Simulation summary

WAl4 [I4/m] by WC => calculated band gap 0.00 eV
Ti7Ni [Im-3m] by BEEF-vdW => calculated band gap 0.00 eV
Li2MnSiSe4 [I-42m], +0.75% biaxial strain in the (001) plane by PBEsol+DMFT => calculated band gap 2.98 eV
Nb2N [I41/amd] by rSCAN => calculated band gap 0.00 eV [experimental value: Nb2N (phase not stated): band gap = 0 eV (a metal, no gap)]
Hg4STe3 [P-43m], +1.5% biaxial strain in the (001) plane by r2SCAN meta-GGA => calculated band gap 0.00 eV
Ag2HfSeO6 [Fm-3m], on the lattice of Ag2HfTeO6 by r²SCANh => calculated band gap 2.10 eV
MgCo2O4 [Fd-3m] by HSE06 hybrid DFT => calculated band gap 4.13 eV
Ag2CdGeSe3Te [Cm], [100] axis strained uniaxially by -1% by HSE06 hybrid DFT => calculated band gap 0.78 eV
AsFCl2 [Cm], P = 4 GPa by PBE0 => calculated band gap 4.59 eV
MgMn2C [R3m] by DFT (PBEsol) => calculated band gap 0.00 eV
Ge3Se2Te [P3m1] by HSE06 hybrid DFT => calculated band gap 0.80 eV
In4SnTe4 [Pa-3] by r2SCAN meta-GGA => calculated band gap 1.03 eV
Mg5Pd4Pt [P4/mmm] by DFT-LDA => calculated band gap 0.00 eV
FeAl [Pm-3m], -2% uniaxial strain along [110] by HSE06 hybrid DFT => calculated band gap 0.00 eV [experimental value: unstrained FeAl (Pm-3m): band gap = 0 eV (metallic, no gap)]
Pt [Fm-3m], -3.6% uniaxial strain along [001], other dimensions held by DFT (PBEsol) => calculated band gap 0.00 eV [experimental value: unstrained Pt (Fm-3m): band gap = 0 eV (a metal, no gap)]
Na3Sc3Ga2N6 [P-6] by mBJ => calculated band gap 0.71 eV
Nb3CrAl2Si2 [P3m1] by DFT-LDA => calculated band gap 0.00 eV
C6H16Al2Cl4N2 [P-1], [010] axis strained uniaxially by +1% by HSE06+D3 => calculated band gap 7.00 eV
Sn2SeO5 [P-421c] by HSE06 hybrid DFT => calculated band gap 4.07 eV
CdTeMoO6 [P-421m], [110] axis strained uniaxially by +2% by HSE06 hybrid DFT => calculated band gap 4.29 eV [experimental value: unstrained CdTeMoO6 (tetragonal, P-421m): band gap = 3.59 eV]
Ba3Al2In4 [C2/m] by HSEsol => calculated band gap 0.00 eV
CdHg3S2Te2 [R3m], [1-100] axis strained uniaxially by +1% by HSE06 hybrid DFT => calculated band gap 0.00 eV
α-UO3 [P-3m1] by LAK => calculated band gap 2.08 eV [experimental value: UO3 (P-3m1): band gap = 2.26 eV (film, UV-vis spectroscopy)]
Ga2AlAs3 [Cm] by mBJ => calculated band gap 1.72 eV
MnScSb2 [P-3m1] by HSE06 hybrid DFT => calculated band gap 0.00 eV
Ga2AsSb [Fdd2], I-4 order by TM => calculated band gap 0.49 eV [experimental value: GaAs0.5Sb0.5 (alloy, F-43m): band gap = 0.81 eV]
Hf4GaO8 [F-43m] by HSE03 => calculated band gap 0.00 eV
Ta2NbSbO10 [Cm] by WC => calculated band gap 2.24 eV
Ni2Se3 [R-3], -0.5% (0001) biaxial strain by HSE06 hybrid DFT => calculated band gap 0.00 eV
RuCoCu2Al2 [Fmm2] by HSEsol => calculated band gap 0.00 eV
SrO6Br2 [C2/c], in the BaO6Br2 lattice by AM05 => calculated band gap 3.60 eV
Be2Zn5S7 [R3m] by HISS => calculated band gap 4.35 eV